First-principles data

Crystal & Space group & Case & Functional & V/N [Å³ per atom] & experimental value \\
\hline
GeSi$_2$ & C2/m & uniaxially strained by +1.2% along [100] & MACE-MPA-0 (machine-learned potential) & 21.4 & - \\
Ba2SrHf3O9 & P4/mmm & - & DFT (PBEsol) & 14.1 & - \\
Ge$_2$BiSbTe$_5$ & Cm & (001)-plane biaxial strain: -2.25% & DFT (PBEsol) & 29.4 & - \\
Pb$_2$SnTiO$_6$ & R3m & (0001)-plane biaxial strain: +1% & PET-OMAD-S (machine-learned potential) & 13.1 & - \\
W$_3$AlC$_2$ & P6$_3$/mmc & - & DFT (PBEsol) & 12.3 & - \\
ordered W$_{0.25}$Mo$_{0.75}$S$_2$ & Pmm2 & (010)-plane biaxial strain: +1% & PET-OMAD-S+D3(BJ) (machine-learned potential) & 16.6 & - \\
theta-TaN & - & (0001)-plane biaxial strain: -2% & LAK & 10.7 & unstrained TaN (P-6m2): volume 10.78 Å³/atom (diffraction) \\
SnTiI$_8$ & P2 & - & PET-OMAD-S+D3(BJ) (machine-learned potential) & 34.1 & - \\
MnFe$_2$Pt & Pmm2 & (100)-plane biaxial strain: +1% & DFT (PBE) & 13.5 & - \\
Tl$_2$TaNbO$_6$ & P4/mmm & - & DFT (PBEsol) & 13.1 & - \\
Sn$_3$PbGe$_4$Si$_4$ & Cm & uniaxially strained by +0.5% along [010] & PET-OMat-S (machine-learned potential) & 26.9 & - \\
CsCl-type LiAu & Pm$\bar{3}$m & - & WC & 14.4 & - \\
cubic V$_3$Si & - & - & DFT (PBEsol) & 12.6 & volume 13.15 Å³/atom (diffraction) \\
Pb2SeTe & R-3m & +0.5% biaxial strain in the (0001) plane & GFN1-xTB (tight binding) & 28.0 & - \\
ordered Sc$_{0.375}$Al$_{0.625}$N & Cm & - & PET-OMat-S (machine-learned potential) & 12.0 & - \\
LaAlTe$_3$ & P3m1 & - & r²SCAN+D3(BJ) & 35.9 & - \\
Ba$_2$YCu$_5$S$_6$ & C2/m & (100)-plane biaxial strain: +0.75% & DFT (PBE) & 20.7 & - \\
HgTe & F$\bar{4}$3m & - & PBEsol+D3(BJ) & 33.7 & volume 34.01 Å³/atom (diffraction) \\
Fe$_2$Pt$_3$ & R$\bar{3}$m & (0001)-plane biaxial strain: -0.5% & DFT (LDA) & 13.4 & - \\
YSi$_2$ & P6/mmm & (0001)-plane biaxial strain: +2% & DFT (PBEsol) & 19.1 & unstrained YSi2 (P6/mmm): volume 17.71 Å³/atom (diffraction) \\
dhcp Ag & - & uniaxially strained by +1.5% along [1$\bar{1}$00] & SCC-DFTB (tight binding) & 19.3 & unstrained Ag (P63/mmc): volume 18.04 Å³/atom (diffraction) \\
ordered FeGe$_{0.25}$Si$_{0.75}$ & R3 & (0001)-plane biaxial strain: +2% & DFT (PBEsol) & 11.3 & - \\
LuCdSn & F$\bar{4}$3m & - & SevenNet-0 (machine-learned potential) & 26.9 & - \\
pyrochlore Cd$_2$Ru$_2$O$_7$ & - & - & SevenNet-l3i5 (machine-learned potential) & 12.3 & - \\